Calculated properties

orthorhombic BiVTe4 (Pmn2_1) (on the lattice of BiTaTe4) was studied in LDA, where its total magnetic moment per atom equals 0.16 μB per atom.
rhombohedral Ti2Pt2AlP (R3m) was studied in PET-OMat-S (machine-learned potential), where its minimum optical phonon frequency ω_min at the Γ point (imaginary modes negative) equals 76.50 cm⁻¹.
Within PBEsol, hexagonal VB2 (-0.8% uniaxial strain along [1-100]) is found to have a mean atomic volume of 7.7 Å³ per atom. Experiment gives unstrained VB2 (P6/mmm) a volume of 7.93 Å³/atom (295 K, diffraction).
Within LDA, cubic LiPbBi (F-43m) is found to have a mean atomic volume of 31.4 Å³ per atom.
Mg3ZrHf2O9 (P4/mmm) was studied in PBEsol, where its formation energy equals -2.60 eV/atom.
Within PBE+D3(BJ), GaSbSeTe2 (C2/m) is found to have a mean Ga-site bond distance (CN = 6) of 2.840 Å.
monoclinic CdC2Se2 (Pc) was studied in revTPSS (remark: doubtful), where its density of states within about 0.2 eV of the Fermi energy equals 0.058 states/eV per atom.
orthorhombic Hf2ZrSiO8 (Pmm2) was studied in PBEsol, where its formation energy equals -3.12 eV/atom.